CsCl-type LiAg by AM05 => V/N 15.2 Å³ per atom; vs measured: volume 15.90 Å³/atom (diffraction)
Ba2CaReS6 (I4/m, No. 87), uniaxial strain ε = -1% along [001] by DFT (PBEsol) => lattice parameter a 6.877 Å, lattice parameter c 10.08 Å, mass per unit volume 4.831 g/cm³, mean NN distance 2.535 Å, shortest S nearest-neighbour distance 2.339 Å, longest S bond length in the first coordination shell 2.356 Å
Hf5ZrN6 (P-6m2, No. 187), at 4 GPa by AM05 => V/N 11.3 Å³ per atom
AlB2N3 (Amm2, No. 38), at 1 GPa by PBE+D3(BJ) => computed energy gap 2.14 eV
In5PSb4 (R3m, No. 160) by PET-OMat-S (machine-learned potential) => min. optical phonon freq. at Γ (imag. as negative) 19.13 cm-1
Ta2Nb3N5 (C2/m, No. 12), at 4 GPa by DFT (PBEsol) => average DOS within approximately ±0.2 eV of the Fermi level 0.372 states/eV per atom
I-AuBr (I41/amd), +1% biaxial strain in the (110) plane by PBE+D3(BJ) (remark: without LO-TO splitting) => highest phonon wavenumber at q = 0 (without LO–TO splitting) 235 cm-1
MgAgHgSn (F-43m, No. 216) by DFT (PBEsol) => lattice parameter a 6.964 Å, mass per unit volume 8.881 g/cm³, mean NN distance 3.015 Å